First-principles data

In experiments on unstrained Cu2ZnGeSe4 (I-42m), the volume is 21.73 Å³/atom (diffraction). r²SCAN predicts that stannite copper zinc germanium selenide (uniaxial [100] strain of -2.4%) has a volume of 22 Å³ per atom. WC predicts that tetragonal Ni2 Si2 Zn1 (No. 139) has a density of states within about 0.2 eV of the Fermi level of 0.488 states/eV per atom. MN15-L predicts that trigonal ordered K₀.₅Na₀.₅ZnAs (No. 164) has a mean electron mass of 0.11 electron masses. HSE06+D3(BJ) gives monoclinic Mo3 S5 Te1 (No. 8) a volume of 18 Å³ per atom.